* InK2Br5 (C2, No. 5): HSEsol calculated direct gap E_g,dir 3.954 eV
* In2PbBaN2 (Imma, No. 74): DFT-r2SCAN crystal density 7.455 g/cm³, average nearest-neighbor distance ⟨d_NN⟩ 2.225 Å, unit-cell parameter a 5.674 Å, b 5.718 Å, lattice constant c 16.54 Å, mean distance d_avg of the 5 nearest atoms from the Pb site 2.769 Å
* PbSn4Se5 (I4/m, No. 87): DFT-PBEsol unit-cell parameter a 9.466 Å, lattice constant c 5.980 Å, crystal density 6.674 g/cm³, average nearest-neighbor distance ⟨d_NN⟩ 2.965 Å, shortest Sn nearest-neighbour distance 2.958 Å, distance from tin to the furthest atom in its first coordination sphere 2.997 Å
* CdI2-type SiS2: PBEsol on HSE06 bands+SOC in-plane (ab) hole mobility at room temperature 73.13 cm2/V·s, 300 K hole mobility along the crystallographic c axis 5.278 cm2/V·s, μ_p (∥ stress, 300 K) 73.13 cm2/V·s, mean hole mobility transverse to the applied stress at room temperature 39.20 cm2/V·s
* ZrRhPtPd (Pmmm): WC mean density of states in a window of roughly ±0.2 eV centred on E_F 0.775 states/eV per atom, Fermi velocity averaged over the Fermi surface 3.313 10⁵ m/s
* AgZr (P-3m1): DFT-PBEsol basal-plane ρ_e-ph at room temperature 46.92 μΩ cm, phonon-limited resistivity along the c axis at room temperature 58.99 μΩ cm, electron-phonon interaction constant lambda 1.038, electron mean free path (EMFP) at room temperature 3.365 nm
* ScBaTe2F (P4/mmm, No. 123): PET-MAD-S 1.6 (machine-learned potential) lowest zone-center optical phonon frequency (negative if imaginary) 54.99 cm-1, mean κ_lat (T = 300 K) 5.511 W m-1 K-1, lattice thermal conductivity perpendicular to the c axis at room temperature 4.928 W m-1 K-1, κ_ph ∥ c at room temperature 6.678 W m-1 K-1, κ_l,avg (300 K, no isotope scattering) 5.590 W m-1 K-1
* Ca2RbO6I (R-3, No. 148): DFT-PBEsol (remark: doubtful) directionally averaged hole effective mass (harmonic mean) 4.287 mₑ
* Al6VNb (P4/mmm, No. 123): PET-MAD-S 1.6 (machine-learned potential) lowest zone-center optical phonon frequency (negative if imaginary) 151.8 cm-1
* NiCrF6 (R-3, No. 148): DFT-r2SCAN volume per atom 11.4 Å³ per atom
* Co2IrGeSi2 (P4mm, No. 99): DFT-r2SCAN ΔE_f -0.16 eV per atom
* TiFeCoSi (F-43m), +1.5% biaxial strain in the (001) plane, other dimensions held: DFT-r2SCAN mean density of states in a window of roughly ±0.2 eV centred on E_F 0.410 states/eV per atom, Fermi velocity averaged over the Fermi surface 2.781 10⁵ m/s, electron spin polarization in an energy window around E_F 98.46 %, maximum site-projected spin moment 0.802 μB, E_strain 7.891 meV/atom, ⟨σ_∥⟩ (tension positive) 7.046 GPa
* SnCuAgZr (F-43m, No. 216), on the lattice of ZrRhCuSn: rev-vdW-DF2 mean density of states in a window of roughly ±0.2 eV centred on E_F 0.468 states/eV per atom, Fermi velocity averaged over the Fermi surface 4.529 10⁵ m/s
* CsRbAlGaS4 (C2): DFT-r2SCAN crystal density 3.049 g/cm³, average nearest-neighbor distance ⟨d_NN⟩ 2.601 Å, unit-cell parameter a 7.466 Å, b 12.06 Å, lattice constant c 5.821 Å, lattice angle β of the conventional cell 112.9 degrees
* Mg2Cu2AsP (Imma): DFT-HSE06 ΔE_f -0.49 eV per atom
* orthorhombic LuLaO3, -2% uniaxial strain along [100]: PBEsol+D3(BJ) calculated band gap 4.06 eV [measured: LuLaO3 (Pnma): optical gap = 5.6 eV (at an unstated temperature, on a single crystal)]
* Cd4SSeTe2 (P3m1, No. 156): HSE12 calculated direct gap E_g,dir 1.260 eV, directionally averaged hole effective mass (harmonic mean) 0.311 mₑ
* CoV (P2/m, No. 10): DFT (LDA) mean density of states in a window of roughly ±0.4 eV centred on E_F 1.008 states/eV per atom
* Al3NiCoIrZr3 (P-6, No. 174): PET-OMat-S (machine-learned potential) lowest zone-center optical phonon frequency (negative if imaginary) 122.8 cm-1
* ScNa2O6Br (R-3, No. 148): DFT-PBEsol lowest zone-center optical phonon frequency (negative if imaginary) 88.31 cm-1
* anti-CdI2-type Ti2O, -2% uniaxial strain along [1-100]: r2SCAN+D3(BJ)-ATM mean density of states in a window of roughly ±0.2 eV centred on E_F 0.328 states/eV per atom, Fermi velocity averaged over the Fermi surface 4.167 10⁵ m/s, E_strain 4.614 meV/atom, tension-positive uniaxial stress -6.053 GPa
* palmierite-type Nb2Ba3O8, -3% biaxial strain in the (10-10) plane: DFT-r2SCAN lattice constant c 20.71 Å, crystal density 5.460 g/cm³, average nearest-neighbor distance ⟨d_NN⟩ 2.008 Å, distance from barium to the furthest atom in its first coordination sphere 2.756 Å, lattice strain perpendicular to the (10-10) planes 3.571 % [measured: unstrained Nb2Ba3O8 (R-3m): a = 6.048, c = 21.289 Å (diffraction)]
* AuAg2 (I4/mmm, No. 139), +2% biaxial strain in the (001) plane: EAM (force field) (remark: without LO-TO splitting) top zone-centre optical mode 151 cm-1
* Au3YP (P4mm, No. 99): rSCAN volume per atom 19.6 Å³ per atom